First-principles data

At the HSE06 level, rhombohedral MgZn4S3Se2 (space group R3m) (under biaxial strain of -2.4% in the (0001) plane) shows a calculated min. direct gap of 2.851 eV.
According to HSE06, tetragonal NaBiF2Br2 (space group P4mm) (under biaxial strain of +2% in the (001) plane, other dimensions fixed) has a calculated min. direct gap of 2.539 eV.
At the HSE06@PBE level, orthorhombic ZrSe2 (space group Pca21) shows a calculated min. direct gap of 1.713 eV. In the lab, ZrSe2 (P-3m1) shows a smallest direct gap of 1.61 eV.
At the GW (G₀W₀@PBE) level, trigonal Sc2Ge2Te5 (space group P-3m1) (under biaxial strain of -3% in the (0001) plane) shows a calculated min. direct gap of 1.176 eV.
At the HSE06 level, InGaAlAs3 (space group P3m1) shows a calculated min. direct gap of 0.523 eV.
According to PBE, wurtzite GaP has a calculated min. direct gap of 1.448 eV. In the lab, GaP (P63mc) shows a band gap of 2.19 eV (nanostructure, film, 10 K, photoluminescence excitation).
At the GW (G₀W₀@LDA) level, matlockite PbFCl (under biaxial strain of -2.25% in the (001) plane) shows a calculated min. direct gap of 5.521 eV. In experiments on unstrained PbFCl (P4/nmm), the band gap is 5.2 eV (single crystal, reflection spectroscopy).
At the HSE06@PBE level, rhombohedral CaCdF4 (space group R-3m) (under biaxial strain of +2.25% in the (10-10) plane) shows a calculated min. direct gap of 6.439 eV.
According to HSE06@PBE, tetragonal RbGaF4 (space group I-4m2) has a calculated min. direct gap of 8.007 eV.
At the LDA level, kalsilite (KAlSiO4) (space group P63) shows a calculated min. direct gap of 4.511 eV.
According to rev-vdW-DF2, monoclinic HfTiO4 (space group Pc) (under uniaxial strain of +1.5% in the [001] direction, other dimensions fixed) has a calculated min. direct gap of 3.294 eV.
According to PBE, tetragonal BaSrZr2O6 (space group P4/mmm) has a calculated min. direct gap of 3.522 eV.
At the HSE06@PBE level, tetragonal AgBS2 (space group I-42d) shows a calculated min. direct gap of 3.236 eV.
According to PBEsol, tetragonal Ba2ZrSnO6 (space group P4/mmm) (-2% uniaxial deformation along [110]) has a calculated min. direct gap of 3.773 eV. In the lab, unstrained BaZr0.5Sn0.5O3 (alloy, Pm-3m) shows a band gap of 4.2 eV (UV-vis diffuse reflectance at room temperature).
At the PBEsol level, orthorhombic Al4P3As (space group Amm2) shows a calculated min. direct gap of 1.317 eV.
According to HSE06, hexagonal ScPbAsBr2 (space group P-6m2) (in the unit cell of ScPbPBr2) has a calculated min. direct gap of 1.578 eV.
According to HSE06@PBE, zinc-blende BSb has a calculated min. direct gap of 3.286 eV.
According to HSE06, HfGeO4 (space group P-4m2) (on the lattice of HfTiO4) has a calculated min. direct gap of 2.310 eV.
According to LDA (VWN), rhombohedral LaAlGa2O6 (space group R3) (in the unit cell of InAlGa2O6) has a calculated min. direct gap of 3.566 eV.
According to HSE06, monoclinic BaCdOSe (space group Pm) (in the unit cell of BaHgOSe) has a calculated min. direct gap of 1.236 eV.
At the PBE level, anatase TiO2 (at a pressure of 12 GPa) shows a calculated min. direct gap of 2.447 eV. In the lab, TiO2 (anatase, I41/amd) at ambient pressure shows a smallest direct gap of 3.5 eV.
According to PBE+D3(BJ), orthorhombic Sn3ZnO4 (space group Pmm2) (under biaxial strain of +2% in the (001) plane) has a calculated min. direct gap of 1.820 eV.
At the GW (G₀W₀@PBE) level, trigonal Al2PAs (space group P3m1) (+1.5% uniaxial deformation along [11-20]) shows a calculated min. direct gap of 2.886 eV.
According to HSE06@PBE, monoclinic HgCd5Se5Te (space group Cm) has a calculated min. direct gap of 0.943 eV.